compound; space group; case; expt.; functional; remark; result
Cu3TaSe2S2; Cmm2; -1% biaxial strain in the (001) plane; -; PET-MAD-S 1.6 (machine-learned potential); -; volume 21.4 Å³ per atom
CoCu; P-6m2; -; -; DFT-PBEsol; -; bulk modulus 192 GPa
antiperovskite GaCr3N; -; (001)-plane biaxial strain: -1%; -; DFT-PBEsol; -; "density of states within about 0.2 eV of the Fermi level 0.974 states/eV per atom; energy relative to the unstrained cell 3.976 meV/atom; mean in-plane stress, positive in tension -6.096 GPa"
cubic perovskite KMnF3; Pm-3m; spins alternating (111) planes; -; rev-vdW-DF2+U; -; net magnetic moment 0.00 μB per atom
Fe; No. 139; -; Fe (γ (fcc), Fm-3m): ordered moment 0.7 μB (for Fe, approximate, metastable γ-Fe at low temperature); DFT (LDA); -; "density of states within about 0.4 eV of the Fermi level 1.416 states/eV per atom; largest spin moment on one atom 1.309 μB"
CaTa2O6; P42/mnm; -; -; DFT-PBE; -; "lattice constant a 4.913 Å; lattice constant c 9.632 Å; density 7.113 g/cm³; mean distance to the nearest neighbour 2.035 Å; shortest distance from Ta to its first shell of neighbours 2.003 Å; longest distance from Ta to its first shell of neighbours 2.021 Å"
Ni2PrB2C; No. 139; (110)-plane biaxial strain: -1.2%; -; DFT-PBEsol; doubtful: the cells may be in different spin or electronic states, so their differences needn't come from the stated change; "density of states within about 0.2 eV of the Fermi level 1.547 states/eV per atom; spin polarisation near the Fermi level 71.42 %; largest spin moment on one atom 1.724 μB; energy relative to the unstrained cell 2.339 meV/atom"
Ga4Al2P3Sb3; Pmm2; -; -; hybrid DFT (HSE06); doubtful: the step to a band edge, which was taken from another method's bands, may not hold here; theoretical band gap 0.94 eV
MgAgAs-type PtTiGe; -; uniaxial strain ∥ [001]: +2.4%; -; DFT-PBE; -; "energy relative to the unstrained cell 3.199 meV/atom; uniaxial stress, positive in tension 2.449 GPa"
SnGe; P63mc; -; -; PET-OMAD-S (machine-learned potential); -; "transverse speed of sound in a polycrystal 2.088 km/s; elastic Debye temperature 226.8 K"
Cd6S2Se3Te; No. 156; -; -; r²SCAN+D4; -; volume 28.4 Å³ per atom
Ga4C; No. 166; (0001)-plane biaxial strain: -1%; -; MACE-MPA-0 (machine-learned potential); -; "energy relative to the unstrained cell 0.741 meV/atom; mean in-plane stress, positive in tension -0.614 GPa"
C15 Co2Ta; -; uniaxial strain ∥ [001]: +1.2%; unstrained Co2Ta (Fd-3m): volume 12.59 Å³/atom (diffraction); DFT-PBE; -; volume 12.8 Å³ per atom
TiSiO4; No. 3; [100]–[001] shear strain: +3%; -; DFT (r2SCAN); doubtful; hole mass (harmonic mean over directions) 2.789 m_e
LiBSeTe; No. 25; -; -; DFT-PBEsol; -; "density of states within about 0.2 eV of the Fermi level 0.162 states/eV per atom; mean Fermi velocity 3.665 10⁵ m/s"
AlGaIn5N7; No. 160; (0001)-plane biaxial strain: -1.2%; -; GFN1-xTB (tight binding); -; volume 15.7 Å³ per atom
InTe; No. 225; external pressure of 4 GPa; InTe (Fm-3m) at ambient pressure: volume 29.22 Å³/atom (diffraction); AM05; -; volume 27.7 Å³ per atom
ZnCdSe2; No. 156; lattice parameters set to CdZnS2 values; -; DFT-PBE; -; bulk modulus 90 GPa
RuZrPb2O6; No. 225; external pressure of 8 GPa; -; hybrid DFT (HSE06); -; largest spin moment on one atom 1.140 μB
Al3N2P; No. 44; -; -; mBJ; -; hole mass (harmonic mean over directions) 0.422 m_e
Mn2P2O7; No. 14; (001) in-plane biaxial strain of +1.6%, no out-of-plane cell relaxation; -; DFT (LDA); not the ground state; net magnetic moment 0.91 μB per atom
ScInN2; No. 156; -; -; WC; -; formation energy -0.86 eV per atom
double perovskite Ba2MgWO6; Fm-3m; -3% uniaxial strain along [001]; -; DFT-PBE; -; "energy relative to the unstrained cell 6.492 meV/atom; uniaxial stress, positive in tension -5.157 GPa"
hexagonal GeO2; -; (0001)-plane biaxial strain: +3%; unstrained GeO2 (P3121): volume 13.54 Å³/atom (298 K, diffraction); SevenNet-0 (machine-learned potential); -; volume 15.0 Å³ per atom
CuW2Ti2; No. 8; -; -; DFT-PBEsol; -; "lattice constant a 9.585 Å; lattice constant b 3.235 Å; lattice constant c 6.784 Å; density 11.60 g/cm³; mean distance to the nearest neighbour 2.647 Å; β of the conventional cell 134.2 °"
WReSe4; No. 187; -; -; PBE+D3(BJ); -; formation energy -0.31 eV per atom
SiGe; No. 166; (10-10)-plane biaxial strain: +1%; -; DFT-PBE; -; strain normal to the (10-10) plane -0.460 %
ScGaAl2N4; Pm; +0.8% biaxial strain in the (001) plane; -; DFT-PBE; -; "lowest optical phonon at the zone centre (negative if imaginary) 151.9 cm⁻¹; mean electronic relative permittivity 5.576; long-wavelength refractive index (mean over directions) 2.361"
Al3PAs2; No. 44; lattice parameters set to Ga3PAs2 values; -; r²SCAN0; -; theoretical smallest direct gap 3.143 eV
MoSeTe; -; two-dimensional structure; -; DFT (r2SCAN); -; ionization potential 5.22 eV
WCu2S4; -; two-dimensional structure, in-plane strain: +1%, biaxial; -; hybrid DFT (HSE06); -; electron affinity 4.15 eV
Hf2Co21B6; Fm-3m; -; -; rVV10; -; net magnetic moment 0.67 μB per atom